| formula | space group | system | theory | remark | result | observed |
|---|---|---|---|---|---|---|
| Fe2 Mn1 Ni8 Pd1 | P4mm | - | PET-OMat-S (machine-learned potential) | - | V/N 11.5 Å³/atom | - |
| CuAu-ordered GaP0.5As0.5 | - | (001)-plane biaxial strain: -1% | GFN1-xTB (tight binding) | without LO-TO splitting | highest Γ-point phonon frequency 300 cm^-1 | - |
| Co2 Zr1 | Fd-3m | (001)-plane biaxial strain: +1% | EAM (force field) | - | V/N 14.0 Å³/atom | unstrained Co2 Zr1 (Fd-3m): volume 13.89 Å³/atom (diffraction) |
| Al1 As2 In5 P4 | Cm | - | r²SCAN+D3(BJ)-ATM | - | computed band-gap energy 1.15 eV | - |
| Ti1 Zn1 | R-3m | - | PBEsol | - | DOS near E_F (about ±0.4 eV) 0.924 states/eV per atom | - |
| ordered InP0.4As0.6 | R3m | (11-20)-plane biaxial strain: -1.5% | PET-OMAD-S (machine-learned potential) | - | V/N 26.6 Å³/atom | - |
| Cu3 P1 S2 Se2 | C2 | +4.5% shear, axes [100] and [010] | PET-OMat-S (machine-learned potential) | - | lowest optical-branch frequency at the BZ center (negative for an imaginary mode) 57.96 cm^-1 | - |
| Al1 Ga2 O6 Sc1 | R3 | - | SevenNet-0 (machine-learned potential) | - | lowest optical-branch frequency at the BZ center (negative for an imaginary mode) 155.1 cm^-1 | - |
| B2 RhAl | - | - | SevenNet-l3i5 (machine-learned potential) | - | Hill shear modulus 48.39 GPa; polycrystalline Young's modulus (Hill) 134.3 GPa; elastic tensor component C11 224.3 GPa; elastic tensor component C12 187.2 GPa; elastic tensor component C44 89.93 GPa; Poisson's ratio from the Hill-averaged bulk and shear moduli 0.388 | - |
| ordered InGa0.5Al0.5O3 | Cm | under uniaxial strain of +1.5% in the [010] direction | LDA | - | longest O–neighbour distance in the first coordination sphere 2.172 angstrom; mean transverse strain ε_trans -0.222 % | - |
| ordered AlP0.5Sb0.5 | P-4m2 | under uniaxial strain of +1.2% in the [100] direction | HSE06 | - | computed minimum vertical band gap 1.167 eV | - |
| delta′-NbN | P63/mmc | - | PBEsol | - | V/N 10.4 Å³/atom | volume 10.55 Å³/atom (diffraction) |
| ordered Hf0.5Zr0.5SiO4 | Pm | constrained to the HfZrTi2O8 lattice | PBE | - | mean nearest-neighbour distance 1.908 angstrom; average Si-site bond length (6 nearest neighbors) 1.932 angstrom | - |
| HfWO5 | Pm | - | AM05 | - | CBM effective mass 0.69 m0 | - |
| Fe1 Nb1 O2 Se2 | Cmmm | - | revPBE | not the ground state | total magnetic moment per atom 0.63 Bohr magnetons per atom | - |
| WMoS4 | R3m | +3% uniaxial strain along [11-20], other dimensions held | GFN1-xTB (tight binding) | doubtful: it relaxed to a cell whose proportions differ from the given one's by over 8% | computed minimum vertical band gap 1.004 eV | unstrained Mo0.5W0.5S2 (alloy, P63/mmc): smallest direct gap 1.86 eV (300 K, A exciton transition energy, exciton binding not added) |
| SnCd4SeTe4 | R3m | on the lattice of SnPb4SeTe4 | PBEsol | - | DOS near E_F (about ±0.2 eV) 0.177 states/eV per atom | - |
| Al3 Ga2 In1 N6 | Cm | (010)-plane biaxial strain: +2.4% | PBE+D3 | doubtful | hole conductivity effective mass (directional harmonic mean) 0.604 m0 | - |
| SnGeSe2 | Pmn21 | - | LDA | - | V/N 23.8 Å³/atom | - |
| InNbC2 | P63mc | - | PBEsol | - | V/N 15.2 Å³/atom | - |
| Se | P3121 | - | PBEsol+D3(BJ) | - | V/N 22.1 Å³/atom | volume 27.26 Å³/atom (diffraction) |
| Hf1 O3 Zn1 | R3c | - | PET-MAD-S 1.6 (machine-learned potential) | - | Hill shear modulus 82.11 GPa; polycrystalline Young's modulus (Hill) 213.7 GPa; elastic tensor component C11 315.5 GPa; elastic tensor component C12 146.8 GPa; elastic tensor component C13 116.2 GPa; elastic tensor component C33 243.2 GPa | - |
| 33R-SiC | - | under uniaxial strain of -3% in the [11-20] direction | PBEsol | - | CBM effective mass 0.47 m0 | unstrained SiC (phase not stated): electron mass 0.6 m_e |
| Bi1 Li1 Pt1 Rh1 | F-43m | under 6 GPa | rSCAN | doubtful: the average over energy may be far from the value at the Fermi level itself, and can even change the other way | DOS near E_F (about ±0.2 eV) 0.845 states/eV per atom | - |
| Hf1 Si6 Ti5 | Pmmm | under 5 GPa | r²SCAN | - | DOS near E_F (about ±0.4 eV) 0.512 states/eV per atom | - |
| Ag1 Al6 Co1 Cu2 | P3m1 | +6.75% shear, axes [1-100] and [11-20] | PBEsol | - | DOS near E_F (about ±0.2 eV) 0.217 states/eV per atom; E(ε) − E(0) 12.47 meV per atom; shear stress 4.014 GPa | - |
| CuAu-type In0.5Ga0.5P | - | - | PBE | - | hole conductivity effective mass (directional harmonic mean) 0.146 m0 | - |
| ordered Mg0.5Zn0.5Se0.5Te0.5 | R3m | - | PBEsol | - | unit-cell edge length a 4.260 angstrom; c 20.81 angstrom; ρ_calc 4.513 g/cc; mean nearest-neighbour distance 2.526 angstrom | - |
| Co2 Ge4 Ir1 Pd1 | Pm | - | PET-OMat-S (machine-learned potential) | - | V/N 14.9 Å³/atom | - |
| Mo1 Sc1 Ti6 | P-6m2 | - | PBEsol | - | ρ_calc 5.223 g/cc; mean nearest-neighbour distance 2.848 angstrom; unit-cell edge length a 5.795 angstrom; c 4.680 angstrom; average Mo-site bond length (12 nearest neighbors) 2.880 angstrom | - |
| Co3 Fe1 | P4/mmm | - | r²SCAN | - | total magnetic moment per atom 2.03 Bohr magnetons per atom | - |
| Cu3Au-type TiPt3 | - | - | EAM (force field) | without LO-TO splitting | highest Γ-point phonon frequency 240 cm^-1 | - |